| Compound | Space group | Functional | Result | observed |
|---|---|---|---|---|
| corundum-type V2O3 | R-3c | RPBE | cell volume per atom 10.2 A^3/atom | volume 9.88 Å³/atom (diffraction) |
| Ba5Ta4O15 | P-3m1 | r2SCAN | static dielectric constant ε_0 36.7 | static permittivity 28 (powder, microwave resonator) |